## Cu9Mn2Sb (P4/mmm, tetragonal), at 4.5 GPa
OFR2 results
atomic volume: 12 Å^3/atom

## Al4CuCo2Ru (I4/mmm, tetragonal), (001)-plane biaxial strain: -0.75%
r2SCAN results
atomic volume: 12 Å^3/atom

## BaScGeF (P4/nmm)
r2SCAN results
atomic volume: 25 Å^3/atom

## Pt2Yb (Fd-3m, cubic)
r2SCAN results
atomic volume: 18 Å^3/atom
experimental value: volume = 17.90 Å³/atom (diffraction)